DFT results

## Zr2TiPtS8 (zirconium titanium platinum sulfide) (#10), +3.6% strain along the [010] axis, no transverse cell relaxation
r²SCAN+D3(BJ) results
calculated smallest direct gap: 0.689 eV

## KTlI2 (R-3m), at 6 GPa
GLLB-SC results
calculated band gap: 4.4 eV

## Ag2AsOF5 (#44), ε_biax = +2% in the (001) plane, all other strains zero
SevenNet-l3i5 (machine-learned potential) results
energy relative to the unstrained cell: 3.421 meV/atom
mean in-plane stress, positive in tension: 1.404 GPa

## SeOH2 (#29), external pressure of 4.5 GPa
PBEsol+D3 results
calculated band gap: 1.9 eV

## intermetallic AgCo4NiGa2 (#166)
DFT (r2SCAN) results
formation energy: 0.1 eV/atom

## rock-salt stannous selenide (#225), biaxially strained by +1.5% in the (111) plane
rMS-RPBEl results
energy relative to the unstrained cell: 2.847 meV/atom
mean in-plane stress, positive in tension: 1.149 GPa

## intermetallic Ta3Fe (#223)
DFT (r2SCAN) results
density: 15.46 g/cm³
mean distance to the nearest neighbour: 2.599 Å
lattice constant a: 5.048 Å
mean distance from the Ta site to its 14 nearest neighbours: 2.933 Å

## MoNi2S2Se4 (#156)
DFT-LDA results
formation energy: -0.4 eV/atom

## Bi2Sr5OTe (#123), using the Sr5Bi2OSe cell parameters
DSH results
calculated band gap: 1.4 eV

## MnV2B4 (manganese vanadium boride) (#71)
r²SCAN+rVV10 results
remark: doubtful
volume: 8 Å³/atom

## HfV2N (hafnium vanadium nitride) (#129)
PET-OMAD-S (machine-learned potential) results
formation energy: -1.0 eV/atom

## intermetallic CrGa (#198)
DFT (PBEsol) results
remark: not the ground state; doubtful
density of states within about 0.2 eV of the Fermi level: 1.037 states/eV per atom

## Ca2LaInS4 (calcium lanthanum indium sulfide) (#10), ε_biax = +2.4% in the (001) plane, all other strains zero
r²SCAN0 results
calculated smallest direct gap: 2.174 eV

## MgHg2ZnO4 (magnesium mercury zinc oxide) (#25)
MGGAC results
density of states within about 0.2 eV of the Fermi level: 0.088 states/eV per atom

## Ta5C3P2 (#166), -3% [0001] uniaxial strain
DFT (PBEsol) results
density of states within about 0.2 eV of the Fermi level: 0.313 states/eV per atom
energy relative to the unstrained cell: 11.81 meV/atom
uniaxial stress, positive in tension: -9.803 GPa

## C8H32B6CrO2 (#14), external pressure of 3 GPa
r²SCAN+rVV10 results
remark: not the ground state; doubtful: the run may have ended in a false, metastable or unconverged electronic or spin state
density: 1.366 g/cm³
shortest distance from Cr to its first shell of neighbours: 1.730 Å

## intermetallic Mn3CoGa4 (#123), using the Mn3CoAl4 cell parameters
DFT (r2SCAN) results
remark: doubtful
mean distance to the nearest neighbour: 2.558 Å
mean distance from the Ga site to its first shell of neighbours: 2.655 Å

## GaInAsSb (#123), external pressure of 0.5 GPa
hybrid DFT (HSE06) results
calculated band gap: 0.0 eV

## SnMoSSe3 (#8)
r²SCAN+rVV10 results
density: 5.703 g/cm³
mean distance to the nearest neighbour: 2.487 Å
lattice constant a: 13.33 Å
lattice constant b: 3.585 Å
lattice constant c: 6.726 Å
β of the conventional cell: 118.8 °

## intermetallic Hf2NiAl3 (#166)
DFT (r2SCAN) results
density of states within about 0.2 eV of the Fermi level: 0.733 states/eV per atom
shear modulus (Hill average): 99.88 GPa
Young's modulus (Hill average): 242.5 GPa
elastic constant C11: 272.2 GPa
elastic constant C12: 66.29 GPa
elastic constant C13: 77.39 GPa

## scandium disilicide (#63), under +4.5% shear between [010] and [100]
vdW-DF3-opt2 results
density of states within about 0.2 eV of the Fermi level: 0.392 states/eV per atom

## intermetallic InMoIr2 (#123), using the MgMoIr2 cell parameters
WC+SOC results
calculated band gap: 0.0 eV

## Ca3RuO6 (calcium ruthenium oxide) (#12), using the Ba3RuO6 cell parameters
DFT (r2SCAN) results
mean distance to the nearest neighbour: 2.105 Å
mean distance from the Ca site to its first shell of neighbours: 2.502 Å

## SnGe2Si3N8 (#9)
optB88-vdW results
calculated band gap: 2.8 eV

## krypton (#225)
LDA+SOC results
calculated smallest direct gap: 6.546 eV
observed: Kr (solid, Fm-3m): band gap 11.7 eV

## Ti3Ge (Pm-3n)
SCAN results
reflectance at 589 nm: 58.29 %
refractive index at 589 nm: 2.335
extinction coefficient at 589 nm: 3.357
refractive index at 193 nm: 2.023
extinction coefficient at 193 nm: 2.527

## intermetallic BaAg2Pd (#63)
PET-OMat-S (machine-learned potential) results
shear modulus (Hill average): 14.93 GPa
Young's modulus (Hill average): 38.87 GPa
Poisson's ratio (Hill average): 0.302
longitudinal speed of sound in a polycrystal: 2.663 km/s
transverse speed of sound in a polycrystal: 1.419 km/s
elastic Debye temperature: 159.9 K

## NbMnNiAl (F-43m)
DFT (r2SCAN) results
calculated band gap: 0.0 eV

## WMo2NbO8 (tungsten molybdenum niobium oxide) (#10)
DFT (r2SCAN) results
density: 7.361 g/cm³
mean distance to the nearest neighbour: 1.977 Å
lattice constant a: 4.944 Å
lattice constant b: 2.753 Å
lattice constant c: 9.889 Å
β of the conventional cell: 90.03 °

## InGaAl2Sb4 (indium gallium aluminum antimonide) (#16), under +2.25% shear between [010] and [100]
hybrid DFT (HSE06) results
calculated band gap: 0.0 eV

## rutile-type palladium difluoride (#136), Pnnm before geometry optimization
RPA@r²SCAN results
formation energy: -1.1 eV/atom
observed: formation enthalpy -495 kJ/mol, or -1.71 eV per atom (at 298 K, by solution calorimetry)

## KNa4Cl5 (potassium sodium chloride) (#71)
DFT (r2SCAN) results
elastic Debye temperature: 300.6 K